Computed values

Calculations on a free-standing 2D crystal of CuAl2S4 (R3m) (1 layer thick) with PBE+D3(BJ) yield an energy of cleavage of 0.81 J m-2.
With DFT (PBEsol), we obtain for WCoSi4 (P4/mmm) a mean density of states in a window of roughly ±0.4 eV centred on EF of 0.289 states/eV per atom.
Calculations on a Ga2Al3As4Sb(11-20) slab (R3m) (6.2-Å-thick slab) with optB88-vdW yield an E_vac − E_VBM of 5.24 eV.
With DFT (PBEsol), we obtain for a caesium graphite(10-10) slab (P6/mmm) (8.6-Å-thick slab) a workfunction of 2.90 eV.
With optB86b-vdW, we obtain for the (11-20) surface of Ba2OS (R-3m) (6.2 Å film) an electron affinity χ of 2.26 eV.
With PBE+D3(BJ), we obtain for HfTi3S8 (P-3m1) a density of 4.249 g/cm3, an avg. NN distance rNN of 2.430 Å, an a-axis length of 6.852 Å, a unit-cell edge length c of 5.561 Å, a mean nearest-neighbour (NN) distance of hafnium for a coordination number of 6 of 2.501 Å and a mean nearest-neighbour (NN) distance of titanium for a coordination number of 6 of 2.424 Å.
Calculations on a BaSrTiO4(100) slab (I4mm) (9.8-Å-thick slab) with revPBE (remark: doubtful: it includes the strain energy of another functional's geometry) yield a surface energy γ of 0.72 J m-2.
With DFT-LDA, we obtain for a free-standing 2D crystal of SnZnSe2 (R3m) (1 layer thick) a heat of formation of -0.34 eV/atom.
With DFT (PBE), we obtain for a neutral Au-on-Li antisite defect (Au_Li) in AuLiZn2 (Fm-3m) (vs. pure elements, 32 atoms/cell) a defect formation enthalpy ΔHf of 0.81 eV.
With PET-MAD-S 1.6 (machine-learned potential), we obtain for an In3PSb2(11-20) slab (P3m1) (6.8-Å-thick slab) a surface energy γ of 0.50 J m-2.
Calculations on a Ba2S3(110) slab (I41md) (8.3-Å-thick slab) with DFT-LDA yield an E_vac − E_VBM of 4.62 eV.
Calculations on a neutral Te interstitial (Te_i) in In2Ga2Se3Te (P3m1) (vs. pure elements, 32 atoms/cell) with PET-OMat-S+D3(BJ) (machine-learned potential) yield a defect formation enthalpy ΔHf of 1.86 eV.
With DFT (PBEsol), we obtain for a neutral C vacancy (V_C) in Ge4SiC (P3m1) (periodic cell with 24 atoms) a mean density of states in a window of roughly ±0.4 eV centred on EF of 0.194 states/eV per atom.
Calculations on a neutral Mn-on-Bi antisite defect (Mn_Bi) (6-fold site) in MnBi2Se4 (P-1) (vs. pure elements, 28 atoms/cell) with SevenNet-0 (machine-learned potential) (remark: not the ground state) yield a defect formation enthalpy ΔHf of 0.25 eV.
With DFT (PBEsol), we obtain for a Sc2Pt(001) slab (Pnma) (4.1-Å-thick slab) a mean density of states in a window of roughly ±0.4 eV centred on EF of 0.877 states/eV per atom.
With DFT (PBE), we obtain for a CuPt-ordered InGaP2(11-20) slab (R3m) (8.1-Å-thick slab) an electron affinity χ of 3.90 eV.
With HSE06@PBE, we obtain for a sheet of HfSSe a calculated max. energy gap near EF of 1.560 eV and a calculated E_LUMO − E_HOMO of 1.560 eV.
Calculations on SrPb2MgNb2O9 (P-3m1) with DFT (PBE) (remark: doubtful) yield a hole effective mass (harmonic mean over directions) of 1.668 m_e.
With MACE-MPA-0 (machine-learned potential), we obtain for a Te dopant on a Se site (Te_Se) in chalcopyrite copper aluminum selenide (1 in every 16 substituted) an energy of substitution of 0.74 eV.
Calculations on a SnSi3(11-20) slab (R3m) (film thickness: 4.0 Å, termination: H) with GLLB-SC yield a calculated Eg (direct) of 3.143 eV.
With MACE-MPA-0+D3(BJ) (machine-learned potential), we obtain for HfZr5Si2O16 (I-4m2) a cell volume per atom of 10.8 Å^3/atom.
With r2SCAN meta-GGA, we obtain for a (0001) slab of elemental ruthenium (approx. thickness 9 Å, Pt instead of the outermost Ru) a mean density of states in a window of roughly ±0.2 eV centred on EF of 0.938 states/eV per atom.
With HSE06 hybrid DFT, we obtain for CdHgTe2 (P-4m2) (remark: doubtful: it includes the strain energy of another functional's geometry) a mixing energy relative to CdTe and HgTe in the F-43m structure of 5.960 meV/atom.
With DFT (PBEsol), we obtain for the (0001) surface of W4Mo (R-3m) (18.2 Å film) a mean density of states in a window of roughly ±0.2 eV centred on EF of 0.478 states/eV per atom.
With DFT (PBEsol), we obtain for cobalt metal (Fm-3m) (remark: doubtful) a mean density of states in a window of roughly ±0.4 eV centred on EF of 1.125 states/eV per atom, an elastic stiffness coefficient c12 of 195.7 GPa, a polycrystalline Poisson's ratio ν (Hill average) of 0.289 and a longitudinal sound speed in the polycrystalline material of 6.566 km/s. Experimentally, Co (Fm-3m) has a C12 of 160 GPa (298 K) and a Poisson's ratio of 0.337 (β (fcc), 298 K). Experimentally, Co (P63/mmc) has a longitudinal speed of sound of 5.73 km/s (298 K).
With r2SCAN meta-GGA, we obtain for a Si dopant on a Sb site (Si_Sb) (site 6 of 6) in Ga5AlSb6 (P3m1) (1 in every 18 substituted) an a-axis length of 4.322 Å, a unit-cell edge length c of 21.13 Å, a mean dopant-site bond length (CN = 4) of 2.429 Å and a lattice volume change on a per-atom basis of -1.580 %.
Calculations on the (100) surface of SiGe (Pmma) (3.9 Å film, hydrogen-capped) with HSEsol yield a calculated Eg (direct) of 2.856 eV.
Calculations on Sc2Al (P63/mmc) with DFT (PBE) yield an a-axis length of 4.894 Å, a unit-cell edge length c of 6.155 Å, a density of 3.040 g/cm3, an avg. NN distance rNN of 2.910 Å and a shortest interatomic contact of 2.826 Å. In the lab, it shows a = 4.888, c = 6.166 Å (Ni2In type, powder, X-ray diffraction).
Calculations on Sb4S3Te3 (C2/m) with DFT (PBEsol) yield a density of 5.776 g/cm3, an avg. NN distance rNN of 2.789 Å, an a-axis length of 19.41 Å, a b lattice parameter of 4.078 Å, a unit-cell edge length c of 7.057 Å and an interaxial angle β in the conventional cell of 96.00 °.
With r2SCAN meta-GGA, we obtain for YScInN3 (Pmmm) (remark: doubtful: it includes the strain energy of another functional's geometry) a mixing energy relative to Sc2InN3 and Y2InN3 in the Pmmm structure of 21.09 meV/atom.
Calculations on a neutral Se vacancy (V_Se) (next to 2 Sn and 1 Zr) in ZrSnS2Se2 (Pm) (vs. pure elements, 24 atoms/cell) with PBE+D3(BJ) yield a defect formation enthalpy ΔHf of 0.95 eV.
Calculations on a free-standing 2D crystal of Al6Te3Se2S with HSEsol yield a calculated Eg of 2.14 eV.